Calculated properties

Mg2Rh in I4/mmm by DFT-r2SCAN => lattice parameter a 3.184 angstrom, c-axis length 9.988 angstrom
zinc blende AlN with Sr on 16.7% of the cation sites and Zr on 16.7% of the cation sites, stress-free, one quasi-random Al32Sr8Zr8N48 cell by r2SCAN+rVV10 (remark: not checked against measurements) => lattice parameter a 4.648 angstrom
polar o-phase of Hf0.5Zr0.5O2 (Pca2_1) with Si substituting 6.25% of the cations and 1.56% of the O sites left vacant without charge compensation, fully relaxed, single Hf15Zr15Si2O63 SQS by DFT-HSE06 (remark: not checked against measurements; the polar phase is strongly distorted) => lattice parameter a 5.291 angstrom, lattice constant b 5.026 angstrom, unit-cell parameter c 5.053 angstrom
rocksalt-structured Ga0.75Sc0.25N with substitutional B at a cation fraction of 4.17%, fully relaxed, single Ga34Sc12B2N48 SQS by DFT (LDA) (remark: not checked against measurements) => lattice parameter a 4.264 angstrom
La2TeI2 in R-3m by DFT-r2SCAN (remark: without dispersion, so weakly bound layers or chains may lie too far apart) => a-axis length of the hexagonal cell 4.559 angstrom, lattice parameter c (hexagonal setting) 33.669 angstrom
Y-substituted Al0.75Sc0.25N in the layered hexagonal phase, kept flat, with Y at 4.17% cation-site occupancy, fully relaxed, single Al34Sc12Y2N48 SQS by DFT-r2SCAN (remark: not checked against measurements) => lattice parameter a 3.425 angstrom, unit-cell parameter c 4.315 angstrom
RP-phase Sr5Ti4O13, (001) film at -3% biaxial strain, space group Ccce, the ideal Ruddlesden-Popper cell's axes a ≤ b by DFT (LDA) (remark: not checked against measurements) => lattice parameter a 3.732 angstrom, lattice parameter b 3.732 angstrom, c-axis length 36.473 angstrom, formula-unit volume 254.05 Å3, avg. ∠M–X–M (X = anion linking MX₆ octahedra) 166.8 degrees
LuNi4P2 in P4_2/mnm by DFT-r2SCAN => lattice parameter a 6.993 angstrom, c-axis length 3.545 angstrom; vs lab value: a = 7.047, c = 3.583 Å (polycrystal, powder X-ray diffraction)
wurtzite Al0.67Sc0.33N with Be on 4.17% of the cation sites and O on 4.17% of the anion sites, stress-free, one quasi-random Al30Sc16Be2N46O2 cell by DFT (LDA) (remark: not checked against measurements) => lattice parameter a 3.245 angstrom, unit-cell parameter c 4.885 angstrom
InP by DFT-r2SCAN => lattice parameter a 5.947 angstrom; vs lab value: a = 5.86 Å (zinc blende, powder XRD)
polar orthorhombic (Pca21) HfO2 with In on 12.5% of the cation sites and Ta on 12.5% of the cation sites, stress-free, one quasi-random Hf24In4Ta4O64 cell by DFT-r2SCAN (remark: not checked against measurements) => lattice parameter a 5.256 angstrom, lattice constant b 5.020 angstrom, unit-cell parameter c 5.063 angstrom
Mg+Si co-substituted AlN in the zinc blende structure (cation site fractions: Mg 8.33%, Si 8.33%), fully relaxed, single Al40Mg4Si4N48 SQS by DFT (LDA) (remark: not checked against measurements) => lattice parameter a 4.348 angstrom